* KS₈ [I4/mmm]: DFT-PBEsol lowest zone-center optical phonon frequency (negative if imaginary) -216.0 1/cm
* SnPb₅Se₃Te₃ [P3m1]: DFT-r2SCAN average volume per atom 31.7 Å^3/atom
* Rh₃WMg₂ [P4/mmm]: DFT-PBEsol lowest zone-center optical phonon frequency (negative if imaginary) 92.41 1/cm
* PtAuAgIn [P42/mmc]: DFT-PBEsol (remark: without LO-TO splitting) highest Γ-point phonon frequency 169 1/cm
* ZnTiIrGa [F-43m]: SCAN E_f -0.64 eV per atom
* Na₂KN₉ [C2/m]: DFT-PBEsol average ε_∞ 2.331, n_avg (long-wavelength limit, mean over directions) 1.527
* ZnTi₂N [P6₃/mmc], -1% biaxial strain in the (0001) plane: r²SCAN+rVV10 calculated band gap E_g 0.00 eV
* CsRbLi2Zn2O4 [C222], +1% uniaxial strain along [001]: DSH calculated band gap E_g 5.70 eV
* Bi₂CuBa₂Li [P6̄m2]: PET-MAD-S 1.6+D3(BJ) (machine-learned potential) E_f -0.85 eV per atom
* Mg3ZnSe4 [Cm]: DFT-PBEsol electron band mass 0.16 m0
* MoPt2-type Pt₂V: PET-OMAD-S (machine-learned potential) average volume per atom 14.2 Å^3/atom; vs measured: volume 14.39 Å³/atom (diffraction)
* In₂GaZnAu₄Ba₂ [C222]: DFT-PBEsol electronic density of states near the Fermi level (within about 0.4 eV) 0.546 states/eV per atom, highest zone-center phonon frequency of the computed cell 157.3 1/cm, formation energy referenced to the I4̄m2 phases of BaAu₂ZnIn and BaAu₂GaIn 1.770 meV/atom
* Cu₃YP₂ [P3̄m1]: DFT-r2SCAN lowest zone-center optical phonon frequency (negative if imaginary) 96.43 1/cm
* InHBr₂ [P6₃/mmc]: r²SCAN+D3(BJ) average volume per atom 21.0 Å^3/atom
* CoAg₃ [I4/mmm]: DFT-HSE06 (remark: not the ground state; doubtful: differences from other cells or methods may come from unequal k-meshes, smearings or other settings; without LO-TO splitting) highest Γ-point phonon frequency 174 1/cm
* TmBi2O4Br [P4/mmm], -1.5% biaxial strain in the (001) plane: HISS (remark: doubtful: the run may have ended in a false, metastable or unconverged electronic or spin state) calculated band gap E_g 0.00 eV